* Nb2YLaO8 (space group C2, #5): PBEsol (remark: doubtful) hole mass (harmonic mean over directions) 1.720 m_e
* titanium orthosilicate (space group C2221, #20), keeping the GeSiO4 lattice: PBE (remark: doubtful) hole mass (harmonic mean over directions) 2.900 m_e
* SnSi5 (space group P3m1, #156): GFN1-xTB (tight binding) shear modulus (Hill average) 35.62 GPa, Young's modulus (Hill average) 92.47 GPa, elastic constant C11 125.9 GPa, elastic constant C12 51.19 GPa, elastic constant C13 45.39 GPa, elastic constant C33 152.3 GPa
* SnHfSrBaO6 (space group Pmmm, #47): PBE (remark: without LO-TO splitting) highest zone-center phonon frequency 759 cm-1
* AlB7As8 (space group Fmm2, #42): rev-vdW-DF2 (remark: doubtful) hole mass (harmonic mean over directions) 0.417 m_e
* distrontium nitride (space group R-3m, #166), +0.8% [0001] uniaxial strain: PW91 calculated band gap 0.00 eV
* AlGa3N2P2 (space group Cm, #8): r²SCAN volume 15.3 Å³/atom
* BaSr2Ge3O9 (space group P4/mmm), +3% biaxial strain in the (110) plane: r²SCAN calculated band gap 0.00 eV
* tin(II) sulfide, two-dimensional structure: LDA electron affinity 3.42 eV
* WSiGe (space group P3212, #153): MACE-MPA-0 (machine-learned potential) elastic constant C44 129.8 GPa, Poisson's ratio (Hill average) 0.275, longitudinal speed of sound in a polycrystal 6.275 km/s, transverse speed of sound in a polycrystal 3.497 km/s, elastic Debye temperature 478.9 K
* AlB3Sb4 (space group Amm2, #38): rVV10 density 4.378 g/cm³, mean distance to the nearest neighbour 2.255 Å, lattice constant a 3.904 Å, lattice constant b 15.36 Å, lattice constant c 13.83 Å, mean distance from the Sb site to its first shell of neighbours 2.268 Å
* forsterite (Mg2SiO4) (space group Pnma): PET-MAD-S 1.6 (machine-learned potential) volume 10.3 Å³/atom; vs lab value: volume 10.37 Å³/atom (295 K, diffraction)
* AlGa3In2N6 (space group P3m1, #156), +1.6% biaxial strain parallel to (11-20): HSE06@PBE calculated band gap 1.28 eV
* ordered Zr0.5Ti0.5O2 (space group I-4m2, #119): PBE (remark: without LO-TO splitting) highest zone-center phonon frequency 636 cm-1; vs lab value: Zr0.5Ti0.5O2 (alloy, Pbcn): highest zone-centre phonon 799 cm⁻¹ (Raman spectroscopy)
* SnLa2N2S2 (space group P-6m2, #187), under 2 GPa: r²SCAN lattice constant a 3.679 Å, lattice constant c 12.01 Å, density 5.767 g/cm³, mean distance to the nearest neighbour 2.489 Å, shortest distance from Sn to its first shell of neighbours 2.124 Å, longest distance from Sn to its first shell of neighbours 2.124 Å
* WC-type tungsten mononitride, -0.5% biaxial strain parallel to (11-20): PBEsol volume 10.0 Å³/atom; vs lab value: unstrained WN (P-6m2): volume 10.23 Å³/atom (diffraction)
* V2Te3 (space group R-3): PBE density of states within about 0.2 eV of the Fermi level 1.008 states/eV per atom, spin polarisation near the Fermi level 89.27 %, largest spin moment on one atom 2.025 μB
* Ta3B2Si (space group P-3m1): PET-OMAD-S (machine-learned potential) elastic constant C44 82.52 GPa
* Cs4SnGeCl12 (space group R-3m): PET-OMat-S (machine-learned potential) shear modulus (Hill average) 4.60 GPa, Young's modulus (Hill average) 11.77 GPa, elastic constant C11 15.47 GPa, elastic constant C12 5.87 GPa, elastic constant C13 5.30 GPa, elastic constant C33 16.23 GPa
* Al2GeSiO7 (space group Cm, #8): WC volume 10.5 Å³/atom
* Al8Co4Sc (space group I4/mmm, #139), +0.8% biaxial strain parallel to (110): PBEsol volume 13.7 Å³/atom
* Pd2CaSi2 (space group I4/mmm, #139): LAK calculated band gap 0.00 eV
* Zr2CaSrO6 (space group I-42m, #121), -2% [001] uniaxial strain: PBEsol mean transverse strain 0.579 %
* HgPSe3 (space group C2/m, #12), under biaxial strain of +2% in the (001) plane, other dimensions fixed: PBE+D3(BJ) calculated band gap 0.00 eV